With rev-vdW-DF2, we obtain for Ge3C in P3m1 (+1.12% shear strain between [11-20] and [1-100]) a calculated E$_{gap}$ of 0.00 eV.
Calculations on PbCaF$_{4}$ in R$\bar{3}$m with DFT (PBEsol) yield a calculated E$_{gap}$ of 4.54 eV.
With DFT (PBE), we obtain for LaF$_{3}$ in Pnma ([100] axis strained uniaxially by -1%) a calculated E$_{gap}$ of 6.25 eV. In experiments on unstrained LaF3 (P-3c1), the band gap is 9.7 eV.
Calculations on TlZnCuSb$_{2}$ in Pmmm with DFT-LDA yield a calculated E$_{gap}$ of 0.00 eV.
With r2SCAN+D3(BJ), we obtain for AlAsO$_{4}$ in I$\bar{4}$ ([001] axis strained uniaxially by -1%) a calculated E$_{gap}$ of 5.19 eV.
With r2SCAN+D3(BJ), we obtain for WSTe in Pm ([010] axis strained uniaxially by -2%) a calculated E$_{gap}$ of 0.00 eV.
Calculations on alpha-quartz GeO$_{2}$ in P3$_{2}$21 with HSE06@PBE yield a calculated E$_{gap}$ of 5.03 eV. Measurements on it find a band gap of 6.6 eV (hexagonal, quartz type).
With HSE06@PBE, we obtain for Na3Li3Bi2 in P3m1 a calculated E$_{gap}$ of 0.63 eV.
Calculations on AlIn$_{4}$Y$_{3}$N$_{8}$ in C222 (uniaxial strain ∥ [100]: +4.5%, transverse dimensions constant) with HSE06@PBE yield a calculated E$_{gap}$ of 1.57 eV.
Calculations on In4GaAlAs6 in P3m1 (+1.6% biaxial strain in the (0001) plane) with HSE06 hybrid DFT yield a calculated E$_{gap}$ of 0.69 eV.
Calculations on ScYN$_{2}$ in P$\bar{3}$m1 with HSE06 hybrid DFT (remark: doubtful: the step to a band edge, which was taken from another method's bands, may not hold here) yield a calculated E$_{gap}$ of 0.82 eV.
Calculations on a free-standing 2D crystal of In$_{6}$Se$_{5}$S with revPBE yield a calculated E$_{gap}$ of 1.40 eV.
With GFN1-xTB (tight binding), we obtain for 27R-SiC ([1$\bar{1}$00] axis strained uniaxially by +1.2%) a calculated E$_{gap}$ of 2.30 eV. Experiment gives unstrained SiC (phase not stated) a band gap of 2.86 eV (298 K, one of two polymorphs).
With PBE0, we obtain for Pb2ZrTiO6 in Amm2 (+2% uniaxial strain along [100]) a calculated E$_{gap}$ of 3.98 eV.
Calculations on a free-standing 2D crystal of ordered WS$_{1.5}$Se$_{0.5}$ with PBE+SOC yield a calculated E$_{gap}$ of 1.53 eV.
With HSEsol, we obtain for Sr2MgMoO6 in I4/m (-1.2% uniaxial strain along [100]) a calculated E$_{gap}$ of 3.57 eV. When unstrained Sr2MgMoO6 (I4/m) is measured, the band gap is 2.7 eV (powder, diffuse reflectance).
Calculations on NiK$_{2}$O$_{2}$ in I4/mmm with HSE03 yield a calculated E$_{gap}$ of 3.28 eV.
With r2SCAN meta-GGA, we obtain for hexagonal antiperovskite Ba$_{3}$NaN (under +4.5% shear between [0001] and [1$\bar{1}$00]) a calculated E$_{gap}$ of 0.00 eV. In experiments on unstrained Ba3NaN (P63/mmc), the band gap is 0 eV (metallic, no gap).
With GW (G₀W₀@PBE), we obtain for MoHfLi$_{2}$O$_{6}$ in R3 ((0001) in-plane biaxial strain of +1.6%) a calculated E$_{gap}$ of 4.88 eV.
With DFT (PBE), we obtain for BiLiCl$_{6}$ in R$\bar{3}$ (uniaxial strain ∥ [0001]: +2%, transverse dimensions constant) a calculated E$_{gap}$ of 0.67 eV.
Calculations on ordered Ge$_{0.3}$Si$_{0.7}$ in R3m ((0001) in-plane biaxial strain of +1.5%) with DFT (PBE) yield a calculated E$_{gap}$ of 0.53 eV. When Ge0.3Si0.7 (alloy, amorphous) is measured, the optical gap is 1.5 eV (film, hydrogenated (a-Si1-xGex:H)).
Calculations on ordered GaP$_{0.25}$Sb$_{0.75}$ in P$\bar{4}$3m with r2SCAN meta-GGA yield a calculated E$_{gap}$ of 0.22 eV.
With HSEsol, we obtain for a sheet of AuP a calculated E$_{gap}$ of 0.00 eV.
Calculations on half-Heusler NiTiSb with DFT (PBE) yield a calculated E$_{gap}$ of 0.00 eV.
With DFT (PBEsol), we obtain for NbPb$_{2}$ScO$_{6}$ in Pmm2 ((010) in-plane biaxial strain of -1%) a calculated E$_{gap}$ of 2.32 eV. Experiment gives unstrained NbPb2ScO6 (alloy, Pm-3m) a band gap of 3.2 eV (optical absorption edge).
Calculations on perovskite cesium cadmium fluoride (under biaxial strain of +1% in the (111) plane) with HSE06@PBE yield a calculated E$_{gap}$ of 5.19 eV.
Calculations on rock-salt BaSe in Fm$\bar{3}$m with GW (G₀W₀@PBEsol) yield a calculated E$_{gap}$ of 3.22 eV. Experiment gives it a band gap of 3.7 eV.
Calculations on HgPbSeTe in P6$_{3}$mc ((0001) in-plane biaxial strain of +0.8%) with HSE06 hybrid DFT yield a calculated E$_{gap}$ of 0.85 eV.
With r2SCAN meta-GGA, we obtain for ordered Mg$_{0.4}$Zn$_{0.6}$O in R$\bar{3}$m a calculated E$_{gap}$ of 2.27 eV. In the lab, Mg0.4Zn0.6O (alloy, wurtzite, P63mc) shows an optical gap of 4.35 eV (film, 298 K, approximate, excitonic absorption edge, barrier layers, optical transmittance).
Calculations on Sc$_{2}$H$_{3}$P$_{3}$O$_{9}$ in P6$_{3}$/m with HSE03 yield a calculated E$_{gap}$ of 6.38 eV.
Calculations on ZnSnS2 in P-6m2 (at 1.5 GPa) with DFT-LDA yield a calculated E$_{gap}$ of 0.18 eV.
Calculations on 4H-PbI$_{2}$ in P6$_{3}$mc with DFT-LDA yield a calculated E$_{gap}$ of 2.03 eV. Experimentally, PbI2 (P63mc) has a band gap of 2.54 eV (nanostructure, 6 nm, 4 K, band-edge exciton photoluminescence peak wavelength).